Calculations on Cu2HgSiTeS3 (Cm) with strained cells' levels (r²SCAN, without spin-orbit coupling) yield a conduction-band deformation potential of 4.2 eV.
With PBEsol, we obtain for Heusler Ru2FeSi a calculated VBM–CBM gap of 0.00 eV.
Calculations on L11 PdPt with r2SCAN yield a mean atomic volume of 15.1 Å³ per atom.
Calculations on Gd3FeO6 (Cmc2_1) with r²SCAN+U yield a compression modulus of 143 GPa.
With r²SCAN+U, we obtain for Ba2V2O7 (P-1) an elastic shear modulus of 21 GPa and a modulus of elasticity in tension of 56 GPa.
With PBEsol, we obtain for strontium orthogermanate (P2_1/c) (temperature: 300) a PBEsol phonon thermal conductivity in the c direction at 300 K from the Boltzmann transport equation of 1.63 W/m·K.
With PBEsol, we obtain for B2 nickel monoaluminide (wavelength: 555, thickness: 200) a minimum ħω_p over polarizations of 7.23 eV, an Ep,mid/Ep,max of the three principal plasma energies of 1, a reflectivity R(λ = 555 nm) of 40 %, a LSPR quality factor −ε′/ε″ (λ = 555 nm) of 0.00, a CIELAB lightness of 69.7 and a CIELAB red–green component of -5.
Calculations on a (100)-oriented Cs2PSe5 surface (P-1) with r²SCAN+rVV10 yield a γ_surf of 0.24 J m⁻².
With TASK, we obtain for GeSiS4 (I-4) a TASK-calculated energy separation between the lowest direct gap and the fundamental gap of 0.21 eV.
Calculations on Y5Al2Te2 (Cmce) with r2SCAN yield a mean atomic volume of 27.4 Å³ per atom.
Experimentally, Ca2V2O7 (P-1) has a band gap of 2.67 eV (powder, UV-visible absorption edge). Calculations on calcium pyrovanadate (P-1) with HSE06 yield a calculated VBM–CBM gap of 4.55 eV.
With r2SCAN, we obtain for a (01-11)-oriented Sc3AgGa2 surface (P-3m1) a γ_surf of 1.37 J m⁻².
Calculations on MgZn2N2 (P-3m1) with rev-vdW-DF2 yield a magnetic moment per atom of 0.00 μB/atom.
Calculations on In4As3Se (I-42m) with r2SCAN yield a ρph(300 K) along the best-conducting direction (r2SCAN, SOC-corrected where applicable) of 33.75 μΩ cm.
Calculations on EuGd2Te4 (Pnma) with r2SCAN yield a compression modulus of 41 GPa.
Calculations on 2H delafossite YCuO2 with r²SCAN+rVV10 yield a maximum M2 (longitudinal acoustic mode) of 1.97 10⁻¹⁵ s³/kg, a maximum n⁷p²/(ρv) for Brillouin scattering of 199 10⁻⁹ m² s/kg, a pressure dependence of the mean index of refraction d⟨n⟩/dP of 3.63 10⁻³ per GPa and a maximum stress-optic coefficient of 4.10 per TPa.